## PdIn (space group Pm-3m)
GGA-PBE results
density of electronic states g(E) within roughly 0.2 eV on either side of the Fermi level: 0.344 states/eV per atom

## hexagonal BN (space group P-6m2, #187), -0.5% strain applied along the [11-20] axis
GFN1-xTB (tight binding) results
E$_{strain}$: 0.560 meV/atom
uniaxial stress (tension positive): -3.885 GPa

## trigonal ordered Cd$_{0.5}$Zn$_{0.5}$O (space group P3m1, #156)
PBE+D4 results
volume: 14.3 Å^3/atom

## hexagonal WTiGe (space group P-62m, #189), biaxially strained by -1% in the (11-20) plane
r²SCAN results
volume: 15.6 Å^3/atom

## ScZnAlO4 (space group R3m), +2% biaxial strain in the (0001) plane, other dimensions held
rigid-ion Morse (force field) results
E$_{strain}$: 11.38 meV/atom
mean in-plane stress (negative in compression): 8.098 GPa

## rhombohedral WHfC$_2$ (space group R-3m, #166)
GGA-PBE results
density of electronic states g(E) within roughly 0.2 eV on either side of the Fermi level: 0.282 states/eV per atom
⟨v$_F$⟩: 6.052 10⁵ m/s

## paraelectric CsH$_2$PO$_4$
SevenNet-0 (machine-learned potential) results
volume: 15.4 Å^3/atom
experiment: volume = 14.67 Å³/atom (diffraction)

## Ge2C (space group P-3m1)
PET-OMAD-S (machine-learned potential) results
volume: 16.7 Å^3/atom

## tetragonal PtZrSn$_3$S$_7$ (space group I4mm, #107)
MACE-MPA-0 (machine-learned potential) results
formation energy per atom: -0.48 eV per atom

## Janus SnSSe
rSCAN results
remark: doubtful: it includes the strain energy of another functional's geometry
formation energy per atom: -0.43 eV per atom

## rhombohedral AlGaO$_3$ (space group R-3, #148), +2.4% strain applied along the [0001] axis
GW (G0W0 from PBE) results
calculated min. direct gap: 5.817 eV
experiment: AlGaO3 (alloy, R-3c): band gap = 6.45 eV (film, XPS energy-loss onset)

## orthorhombic Cu$_4$Au$_3$ (space group Imm2, #44)
r2SCAN+rVV10 results
calculated E$_{gap}$: 0.00 eV